Q: What does DFT-PBEsol give for Y2Ni3MnGe4 in P-4m2, No. 115 (-0.8% equibiaxial strain in (001))?
A: The volume per atom is 16 Å³/atom.

Task: estimate the LAK result for rosiaite (lead metaantimonate) (-4.5% equibiaxial strain in (0001)).
Answer: directional harmonic mean hole mass ⟨1/mh*⟩⁻¹ 0.640 m0, energy relative to the unstrained structure 59.13 meV per atom and half-trace of the in-plane stress tensor (compression negative) -14.00 GPa

Q: What does DFT-PBEsol give for chalcopyrite zinc germanium phosphide in I-42d, No. 122 ((110) biaxial strain, ε∥ = -1.5%, ε⊥ = 0)?
A: The directional harmonic mean hole mass ⟨1/mh*⟩⁻¹ is 0.203 m0, the energy relative to the unstrained structure is 6.065 meV per atom and the half-trace of the in-plane stress tensor (compression negative) is -3.293 GPa.
In the lab, unstrained ZnGeP2 (chalcopyrite, I-42d) shows a hole mass of 0.5 m_e.

Task: estimate the DFT-PBEsol result for Y2MnZrS6 in R3, No. 146 (+1.6% equibiaxial strain in (10-10)).
Answer: net spin moment 0.5 Bohr magnetons per atom

Task: estimate the PET-OMat-S (machine-learned potential) result for SrCaPb2Te4 in Imma, No. 74 (ordered Imma structure with 62% unlike-atom pairs).
Answer: volume per atom 36 Å³/atom

Task: estimate the r2SCAN+D3(BJ) result for HfZrSe2Te2 in Cm.
Answer: DOS within ~0.2 eV of EF 0.105 states/eV per atom

Task: estimate the SevenNet-0 (machine-learned potential) result for chromium arsenide (CrAs) in I41md, No. 109.
Answer: volume per atom 16 Å³/atom
Measurements on CrAs (Pnma) find a volume of 15.57 Å³/atom (diffraction).

Q: What does MACE-MPA-0 (machine-learned potential) give for Os2Fe4GaSn in Amm2, No. 38 (-2.4% equibiaxial strain in (010))?
A: The volume per atom is 13 Å³/atom.